crystal	space group	functional	V/N [Å³/atom]	measured
orthorhombic Ba₂Pd₅Ge₄	Cmce	r2SCAN meta-GGA	21.1	volume 20.69 Å³/atom (173 K, diffraction)
CuAs2O6	C2/m	r²SCAN+U	9.9	-
triclinic Ag₈Mg₃Ga₄RhF₂₈	P1	r2SCAN meta-GGA	13.1	-
orthorhombic Li₂CdGeS₄	Pmn2₁	HSE06+D3	20.2	volume 21.10 Å³/atom (296 K, diffraction)
orthorhombic ZrPtGa	Pnma	r2SCAN meta-GGA	17.6	-
orthorhombic Ti₄AlN₂	Cmcm	r2SCAN meta-GGA	12.5	-
orthorhombic La₂Ni₂Rh	Immm	r2SCAN meta-GGA	19.6	-
cubic Zn₇In₁₆VO₃₂	P4̄3m	r²SCANh	12.7	-
L12 TaRh₃	-	r2SCAN meta-GGA	14.4	volume 14.38 Å³/atom (diffraction)
hexagonal Ti₄AlC₃	P6₃/mmc	r2SCAN meta-GGA	12.1	-
orthorhombic Ba₃RhZn₃	Cmcm	r2SCAN meta-GGA	32.6	-
orthorhombic CdInAsS	Pmn2₁	r2SCAN meta-GGA	26.9	-